Formula; Space group; System; lab value; Theory; V/N [Å³ per atom]
Ba2CaUO6; P2_1/c, No. 14; -; -; DFT-PBE; 16.7
PrThSbTe; F-43m; -; -; r2SCAN+rVV10; 29.0
LaRh(BO3)2; R-3, No. 148; -; -; r2SCAN+rVV10; 11.2
YCuS2; Pnma, No. 62; -; volume 21.06 Å³/atom (diffraction); DFT-r2SCAN; 20.7
Rb2LiTc2O8; C2; -; -; DFT-r2SCAN; 17.3
PaGeO4; I41/amd; -; -; DFT-r2SCAN; 14.0
Ba2P7Cl; P2_1/m, No. 11; -; volume 25.27 Å³/atom (diffraction); DFT-PBE; 26.2
CsAu; Cmcm; -; CsAu (Pm-3m): volume 38.60 Å³/atom (293 K, diffraction); DFT-r2SCAN; 40.1
Pb2FeTaO6; C2/m, No. 12; -; -; r2SCAN+U; 15.7
Ta3Ru2Ir5Cu10; P4/mmm, No. 123; ISPIN = 1; -; DFT-PBE; 13.7
NaCrVF6; Pc, No. 7; -; -; DFT-r2SCAN; 12.4
MnGaO3; C2/m, No. 12; -; -; r2SCAN+U+rVV10; 10.9
TbIn6Al; Fm-3m, No. 225; -; -; DFT-r2SCAN; 24.7
LiOH; Pmc2_1, No. 26; -; LiOH (P4/nmm): volume 9.08 Å³/atom (diffraction); r2SCAN+rVV10; 7.5
KAu; F-43m, No. 216; -; -; DFT-PBE; 55.3
Hf4Os3Si; Im-3m, No. 229; -; -; DFT-r2SCAN; 17.2